Simulation summary

| formula | symmetry | theory | atomic volume [Å3/atom] | experimental value |
|---|---|---|---|---|
| tetragonal B4Si4Ge4AsP3 | P-4 | PET-OMat-S (machine-learned potential) | 16.5 | - |
| monoclinic MgBeHg4S6 | Cm | PBEsol | 22.5 | - |
| K3Na3Cd3SnPb2S12 | C2 | r²SCAN | 27.2 | - |
| ε-Ti2N | P4_2/mnm | r²SCAN | 12.3 | volume = 12.37 Å³/atom (diffraction) |
| tetragonal ZrAu | P4/mmm | MACE-MPA-0 (machine-learned potential) | 19.8 | - |
| C14 Mg2Lu | - | PET-OMAD-S (machine-learned potential) | 23.9 | - |
| tetragonal Li3Hg2In3Se8 | P-4 | HISS | 26.6 | - |
| Ru8Si9Ge3 | C2 | PBEsol | 14.1 | - |
| monoclinic LiMgCl2Br | P2_1/m | rVV10 | 22.3 | - |
| monoclinic ordered In0.5Al0.5P0.5Sb0.5 | Cc | HSE06 | 27.0 | - |
| tetragonal LaInOSe2 | P4/nmm | r²SCAN | 23.0 | - |
| triclinic Zn3AsPO8 | P1 | PBEsol+U | 11.7 | - |